Simulation summary

* TaVO5 (space group Pmn21): hybrid DFT (HSE06) theoretical energy gap 3.09 eV
* B2 LuAu: PBE+D3(BJ) theoretical energy gap 0.00 eV; vs experiment: band gap = 0 eV (CsCl type, a metal, no gap)
* cubic SrTiO₃ (space group No. 221), +1% uniaxial strain along [001]: vdW-DF theoretical energy gap 1.76 eV; vs experiment: unstrained SrTiO3 (perovskite, Pm-3m): band gap = 3.25 eV (ellipsometry)
* hexagonal WMoCo₃Ru₃ (space group No. 187): DFT-PBEsol theoretical energy gap 0.00 eV
* monoclinic ordered Al₀.₂₅Ga₀.₇₅As (space group No. 6): PBE0@PBE theoretical energy gap 2.16 eV; vs experiment: Al0.25Ga0.75As (alloy, F-43m): band gap = 1.81 eV (film, 300 K, direct, reflectivity)
* BiSbSeTe2, sheet: HSE03 theoretical energy gap 0.99 eV
* cubic Hf₃SiO₈ (space group No. 215): DFT-PBE theoretical energy gap 4.25 eV
* trigonal ordered Mg₀.₅Zn₀.₅O (space group No. 156), +1% biaxial strain in the (0001) plane: HSE06@PBE theoretical energy gap 3.57 eV; vs experiment: Mg0.5Zn0.5O (alloy): band gap = 4.5 eV (film, metastable solid solution)
* monoclinic Au₂CuInSn₄ (space group No. 10), +0.75% uniaxial strain along [100]: optB86b-vdW theoretical energy gap 0.00 eV
* rhombohedral ordered In₀.₅Ga₀.₅AlO₃ (space group No. 146), -1% uniaxial strain along [0001]: DFT (r2SCAN) theoretical energy gap 4.00 eV
* NbNO (space group I41md), +3% biaxial strain in the (001) plane: GW (G₀W₀@PBE) theoretical energy gap 1.63 eV; vs experiment: NbNO (P21/c): band gap = 2.1 eV (film)
* orthorhombic ordered Ta₁.₅Nb₀.₅S₅ (space group No. 25): DFT (r2SCAN) theoretical energy gap 0.00 eV
* β-BiI (space group No. 12), started as C2/m (form 1): HSE06@PBE theoretical energy gap 0.99 eV; vs experiment: band gap = 0.12 eV (at 316 K, by angle-resolved photoemission, on a single crystal)
* SnSi7 (space group Amm2), at 1.5 GPa: DFT (LDA) theoretical energy gap 0.15 eV
* orthorhombic PbTiO₂S (space group No. 38): DFT-PBE theoretical energy gap 1.33 eV
* hexagonal Ti₃Co₃GeSi₂ (space group No. 174), +1.2% uniaxial strain along [1-100]: DFT (LDA) theoretical energy gap 0.00 eV